DFT results

compound; symmetry; case; functional; result; experiment
boron nitride (BN); F-43m, #216; -; DFT-r2SCAN; calculated minimum vertical gap between the valence and conduction bands 9.54 eV; BN (hexagonal (layered), P63/mmc): smallest direct gap 6.42 eV (film, 300 K, photocurrent excitation spectroscopy)
KTl6In7S14; R-3; temperature: 600, bands: hse06, doping: 19; Boltzmann transport at a constant relaxation time (r²SCAN's bands fitted to HSE06's, with spin-orbit coupling); "n-type Seebeck coefficient S (10¹⁹ cm⁻³, 600 K, CRTA) -390 μV K⁻¹; electron conductivity effective mass at 600 K and a carrier concentration of 10¹⁹ cm⁻³ 0.39 mₑ; N_v*K* for 10¹⁹ electrons/cm³ at T = 600 K 4.3; (S²σ)_max for electron doping (CRTA, τ = 10 fs, T = 600 K) 31.3 μW/(cm K²); peak thermoelectric power factor (PF) for electrons along the most favorable axis at 600 K with a constant relaxation time of 10 fs 39.2 μW/(cm K²); peak σS² along the most favorable axis relative to σS² along the least favorable axis at equal n-type doping (600 K) 1.4"; -
LiBe2ScTe2Se2; P-3m1; temperature: 300; Boltzmann equation in PET-MAD, on a structure that the potential relaxed and DFT didn't; mean frequency-normalised phonon linewidth at 300 K from MLIP-based Boltzmann transport 8.87 %; -
Cu3GaS4; P3m1, #156; -; DFT-r2SCAN; net magnetic moment μ 0.0 μB per atom; -
zirconium(III) nitride (ZrN); P63/mmc, #194; -; r²SCAN+rVV10; "elastic shear modulus 178 GPa; Young's modulus 436 GPa"; "ZrN (cubic, Fm-3m): Young's modulus 500 GPa; ZrN (rock salt, Fm-3m): shear modulus 153 GPa (average shear modulus)"
Ti3BeB5; P-62m, #189; -; DFT-r2SCAN; "minimum over directions of the r2SCAN phonon-limited resistivity ρ at 300 K 6.93 μΩ·cm; maximum-to-minimum directional resistivity ratio from the r²SCAN functional 1.61; phonon contribution to the electrical resistivity at 77 K (Ziman formula) 0.23 μΩ·cm; phonon-limited (1/ρ)(dρ/dT) at T = 300 K from r2SCAN 0.534 % per K; r2SCAN Drude scattering time τ at 300 K 29.7 fs; unscreened plasma frequency ω_p from the r²SCAN functional 4.56 eV"; -
germanium(IV) oxide (GeO2); Pbcn, #60; -; DFT-HSE06; calculated band-gap energy 4.1 eV; GeO2 (rutile, P42/mnm): band gap 4.6 eV (single crystal, spectroscopic ellipsometry)
Ti3Nb2CN4; R-3m; -; DFT-r2SCAN; calculated band-gap energy 0.0 eV; -
GdAu3O6; I41/a, #88; -; DFT-r2SCAN; calculated band-gap energy 1.6 eV; -
disilicon dinitride oxide (Si2ON2); Pbcn, #60; -; DFT-HSE06; calculated minimum vertical gap between the valence and conduction bands 6.70 eV; -
Sr4TiTa3O12; Im-3m; -; DFT-r2SCAN; "volumetric mass density 7.32 g/cm³; energy relative to competing phases 36 meV per atom; cohesion energy 6.73 eV per atom; DOS(E_F) 0.22 per eV per atom"; -
BaPtSi3; I4mm; (110) surface; DFT-r2SCAN; work function φ 3.4 eV; -